Formula	Symmetry	Case	Theory	Remark	Result	experimental value
Pb₃S₂Se	I4/mmm	-	r²SCAN	-	average volume per atom 27.4 Å³/atom	-
MgCd2Zn3O6	Cm	-3% uniaxial strain along [001]	r²SCAN	-	calculated lowest direct band-gap energy E_dir 0.958 eV	-
MoFeNi₂	Pmmm	-	revTPSS	doubtful: it includes the strain energy of another functional's geometry	E_f 0.02 eV atom⁻¹	-
NiCl₂	C2/m	-	rev-vdW-DF2	not the ground state	net spin moment 0.00 μ_B/atom	-
cubic perovskite PbTiO₃	-	initial space group: Pm-3m	r²SCAN	-	average volume per atom 12.2 Å³/atom	PbTiO3 (P4mm): volume 12.62 Å³/atom (298 K, diffraction)
TiSiC₂	R3m	under uniaxial strain of -1.6% in the [0001] direction	PBEsol	without LO-TO splitting	maximum zone-center phonon frequency (no LO-TO splitting) 770 cm-1	-
Li₄NH	I4₁/a	-	revPBE+D3(BJ)	-	calculated lowest direct band-gap energy E_dir 2.566 eV	-
CdCoO₂	P-4m2	under uniaxial strain of -1% in the [110] direction	PBEsol	-	average volume per atom 13.4 Å³/atom	-